Simulation summary

compound & symmetry & system & measured & theory & remark & result \\
\hline
Mo1 Te4 V1 & P6̄m2 & (0001)-plane biaxial strain: +1.5% & - & DFT (r2SCAN) & - & net spin moment 0.17 μ_B/atom \\
CuCrS₂ (copper chromium disulfide) & R3m & (0001)-plane biaxial strain: +2% & unstrained CuCrS2 (R3m): ordered moment 2.37 μB (for Cr, by neutron diffraction) & DFT (PBEsol) & - & maximum site-projected spin moment 2.636 Bohr magnetons; total energy per atom referenced to zero strain 5.601 meV/atom \\
La3 Mn1 Ni2 Si7 & Amm2 & - & - & DFT (PBE) & - & calculated band gap on the k-point mesh, which may exceed the true gap (0 if below 0.1 eV) 0.00 eV \\
Pb3ZrTi2O9 & Cmmm & - & - & DFT (r2SCAN) & doubtful & reciprocal of the direction-averaged inverse hole effective mass 0.511 mₑ \\
B3 N2 P1 & Imm2 & uniaxial [100] strain of +1.6% & - & DFT (r2SCAN) & - & me* 0.34 mₑ \\
As2 In7 N2 P3 & Imm2 & - & - & PET-OMat-S (machine-learned potential) & - & cell volume per atom 23.9 Å³/atom \\
RbN2 & I4/mmm & - & - & DFT (PBE) & without LO-TO splitting & ω_max(Γ) 1835 cm⁻¹ \\
Re1 S1 Se1 & P6₃mc & - & - & DFT-LDA & - & density of states within about 0.2 eV of the Fermi energy 0.713 states/eV per atom \\
Ag1 Cr2 F9 Pb1 & C2/c & - & - & PBE+U & - & maximum site-projected spin moment 2.920 Bohr magnetons \\
Cd4 S6 Si1 & Cc & - & band gap 2.75 eV (monoclinic) & HSE06@PBE & - & calculated Eg 2.52 eV \\
InGe2SbTe5 & P3m1 & - & - & MACE-MPA-0 (machine-learned potential) & doubtful: it includes the strain energy of another functional's geometry & E_form -0.17 eV per atom \\
Co2Pt2PdNi & C2/m & - & - & SevenNet-0 (machine-learned potential) & - & cell volume per atom 13.4 Å³/atom \\
Na2CoGeO4 & Pmn21 & spins alternating (001) planes & Na2CoGeO4 (Pc): volume 13.38 Å³/atom (diffraction) & DFT (PBEsol) & - & cell volume per atom 13.3 Å³/atom \\
4H-germanium & - & (0001)-plane biaxial strain: +2% & Ge (Fd-3m): highest zone-centre phonon 300 cm⁻¹ (at room temperature, by Raman spectroscopy, on intrinsic Ge) & DFT (PBEsol) & without LO-TO splitting & ω_max(Γ) 276 cm⁻¹ \\
Ge1 Sc2 Se2 Te2 & Imm2 & - & - & DFT (PBE) & - & cell volume per atom 26.7 Å³/atom \\
TiSiO4 & P2 & +1.5% biaxial strain in the (100) plane & - & B3LYP & - & calculated Eg 5.89 eV \\